DFT results

SOGGA run on silver tin antimonide Ag12Sn3Sb (Fmm2, no. 42) (remark: doubtful: it includes the strain energy of another functional's geometry) finished: formation energy per atom = -0.1 eV per atom
GGA-PBEsol run on Ti3SiB (Cmcm, no. 63) finished: elastic Debye temperature θD = 464.9 K
r²SCAN run on Mo-Ir-Co compound MoIr2Co (Ama2, no. 40), +2% strain applied along the [100] axis finished: atomic volume = 14 Å3/atom
LDA run on NaGeO (I4/mmm, no. 139) (remark: doubtful: it includes the strain energy of another functional's geometry) finished: formation energy per atom = -1.2 eV per atom
GGA-PBEsol run on Hf3CuCo2 (P-3m1) finished: atomic volume = 16 Å3/atom
r²SCAN run on Sc-Au-Al compound Sc2AuAl3 (P3m1, no. 156), with the lattice vectors of Sc2AuGa3 finished: computed E_gap = 0.0 eV
rMS-RPBEl run on Hf-Zr-Zn-Ga compound HfZrZn2Ga4 (I4/mmm, no. 139), +1% (110) biaxial strain, out-of-plane dimension fixed finished: D(E) averaged from about 0.2 eV below to about 0.2 eV above EF = 0.273 states/eV per atom
HSE03 run on Rh6NiPt (Cmmm) (remark: doubtful) finished: atomic volume = 14 Å3/atom
GGA-PBEsol run on Ta-Pd compound Ta3Pd (Cmcm, no. 63) finished: atomic volume = 17 Å3/atom
r2SCAN+D3(BJ) run on Mg-Li-Cu compound Mg3LiCu2 (P4/mmm, no. 123) (remark: doubtful: it includes the strain energy of another functional's geometry) finished: formation energy per atom = -0.1 eV per atom
PET-OMat-S (machine-learned potential) run on Ti-Ir-Ga compound TiIr2Ga (Fm-3m, no. 225) (remark: doubtful: the cell is unstable against strain in DFT) finished: elastic constant C11 = -21.72 GPa, elastic constant C12 = 325.9 GPa, elastic constant C44 = 86.96 GPa
GGA-PBEsol run on chromium platinum rhodium phosphide CrPt4RhP (P4/mmm, no. 123) finished: bulk modulus K = 249 GPa
TM run on NiPd (Pmma), at 9 GPa finished: magnetic moment = 0.5 Bohr magnetons per atom
GGA-PBEsol run on scandium silver silicide Sc5Ag4Si (P4/mmm, no. 123) (remark: without LO-TO splitting) finished: ω_max(Γ) = 273 cm^-1
GGA-PBEsol run on zirconium chromium phosphide ZrCrP (Pnma, no. 62) finished: aggregate shear-wave velocity VS = 4.008 km s⁻¹, elastic Debye temperature θD = 544.3 K
r2SCAN+D3(BJ) run on tetraphosphorus nonasulfide (P4S9) (P21/c, no. 14), +1% strain applied along the [100] axis finished: atomic volume = 25 Å3/atom [lab value: unstrained P4S9 (P21/c): volume = 25.03 Å³/atom (diffraction)]
r²SCAN run on InBiV2O8 (I-4) finished: atomic volume = 12 Å3/atom
r²SCAN run on BaSe (P63/mmc) finished: computed E_gap = 2.0 eV [lab value: BaSe (Fm-3m): band gap = 3.7 eV]
AM05 run on calcium zinc oxide Ca3ZnO (Pm-3m, no. 221) finished: formation energy per atom = -1.2 eV per atom
PBEsol+D3(BJ) run on RbAgSiH6 (P312, no. 149) finished: formation energy per atom = 0.1 eV per atom
PET-OMat-S (machine-learned potential) run on scandium bismuth sulfide Sc5Bi4S (I4/mmm, no. 139) finished: wavenumber of the lowest-lying optical phonon at the Brillouin zone centre (negative if imaginary) = 29.01 cm^-1
HSE run on Cd4Zn4Se7Te (P3m1, no. 156) finished: computed smallest direct gap = 0.749 eV
GGA-PBEsol run on In2Ga2NSb3 (P3m1, no. 156) finished: formation energy per atom = 0.3 eV per atom
LDA run on NbW3Se7Te (P3m1, no. 156) finished: D(E) averaged from about 0.4 eV below to about 0.4 eV above EF = 0.270 states/eV per atom